## orthorhombic BN (space group Fmm2), +1.5% shear strain between [100] and [010]
GW (G0W0@HSE06) results
calculated band gap: 5.46 eV
experiment: unstrained BN (h-BN, P63/mmc): band gap = 6.1 eV

## tetragonal perovskite NbKO3
LDA results
calculated band gap: 1.53 eV

## orthorhombic ordered Hf0.5Zr0.5Au (space group Pmmm)
HISS results
calculated band gap: 0.00 eV

## trigonal Al3Ga2InSb6 (space group P3m1), at 4 GPa
r2SCAN results
calculated band gap: 0.62 eV

## orthorhombic Al9Nb2Ti (space group Fmmm)
LDA (VWN) results
calculated band gap: 0.00 eV

## fluorite-type SrCl2 (space group Fm-3m), -1.5% biaxial strain in the (001) plane
PBEsol results
calculated band gap: 5.23 eV
experiment: unstrained SrCl2 (Fm-3m): band gap = 7.5 eV (Cl K and L2)

## orthorhombic SrSiSn3 (space group Fmm2)
PBEsol results
calculated band gap: 0.00 eV

## cubic Sn6SiO8 (space group F-43m), at 2.5 GPa
HSE06 results
calculated band gap: 1.93 eV

## orthorhombic ordered Rb0.5Na0.5Mg0.25Zn0.75P (space group Fmm2)
HSE06 results
calculated band gap: 1.34 eV

## β-GaS, -1.5% uniaxial strain along [0001]
r2SCAN50 results
calculated band gap: 4.49 eV
experiment: unstrained GaS (P63/mmc): band gap = 2.5 eV

## rhombohedral Ga3B2NP4 (space group R3m)
r2SCAN results
calculated band gap: 0.00 eV

## orthorhombic Al2Pt2RuCoTi2 (space group C222)
r2SCAN results
calculated band gap: 0.00 eV

## Sn2Cd2STe2Se (space group Pm)
r2SCAN results
calculated band gap: 0.00 eV

## Li2TlI3 (space group P-4m2)
PBEsol results
calculated band gap: 2.68 eV

## Sn2PtSe6 (space group P-31m)
DD-RSH-CAM results
calculated band gap: 1.52 eV

## tetragonal Sn2PtFeNb2 (space group I-42d), -3% biaxial strain in the (100) plane
PBEsol+DMFT results
calculated band gap: 0.43 eV